| Formula | Space group | System | Method | Result | measured |
|---|---|---|---|---|---|
| orthorhombic Al₃BP₃As | Pmm2 | +1% biaxial strain in the (001) plane | r²SCAN | minimum optical phonon frequency ω_min at the Γ point (imaginary modes negative) 103.2 1/cm; Tr(κ_L)/3 at room temperature 30.54 W/m·K; Tr(κ_L)/3 at room temperature with zero isotopic mass variance 30.64 W/m·K | - |
| rhombohedral CaMgSe₂ | R3m | - | vdW-DF-C09 | ΔE_f -1.69 eV atom⁻¹ | - |
| monoclinic Bi₂Se₂IBr | Pm | +2.4% uniaxial strain along [001] | HSE06+D3 | minimum optical phonon frequency ω_min at the Γ point (imaginary modes negative) 37.51 1/cm | - |
| Mo2IrSi3 | P4/mmm | - | MACE-MPA-0 (machine-learned potential) | elastic stiffness constant C44 56.83 GPa; isotropic Poisson ratio (VRH) 0.419; v_L (polycrystal) 5.313 km/s; polycrystalline transverse sound velocity 1.984 km/s; θ_D from elastic constants 280.6 K | - |
| cubic CdSn | Pm3̄m | - | GGA-PBEsol | ΔE_f 0.08 eV atom⁻¹ | - |
| Hf3TiPd2 | P4mm | - | PET-OMat-S (machine-learned potential) | ΔE_f -0.50 eV atom⁻¹ | - |
| rhombohedral LiScPb₂O₆ | R3 | +1.6% uniaxial strain along [11-20], other dimensions held | DD-RSH-CAM+SOC | calculated smallest direct gap 2.760 eV | - |
| tetragonal SnSi₃ | P4̄m2 | +3% uniaxial strain along [100] | GW (G₀W₀@r2SCAN) | calculated E_g 0.70 eV | - |
| orthorhombic In₂GaAl₃As₆ | C222 | - | r²SCAN | minimum optical phonon frequency ω_min at the Γ point (imaginary modes negative) 62.71 1/cm; Tr(κ_L)/3 at room temperature 21.23 W/m·K; Tr(κ_L)/3 at room temperature with zero isotopic mass variance 21.33 W/m·K | - |
| hexagonal Ta₂ZrN₃ | P6̄2c | - | GGA-PBEsol | ΔE_f -1.46 eV atom⁻¹ | - |
| zircon-type scandium orthovanadate | - | at 2 GPa | HISS | atomic volume 11.4 Å³ per atom | ScVO4 (I41/amd) at ambient pressure: volume 11.72 Å³/atom (diffraction) |
| Rh5Al | P4/mmm | - | r²SCAN | ΔE_f -0.31 eV atom⁻¹ | - |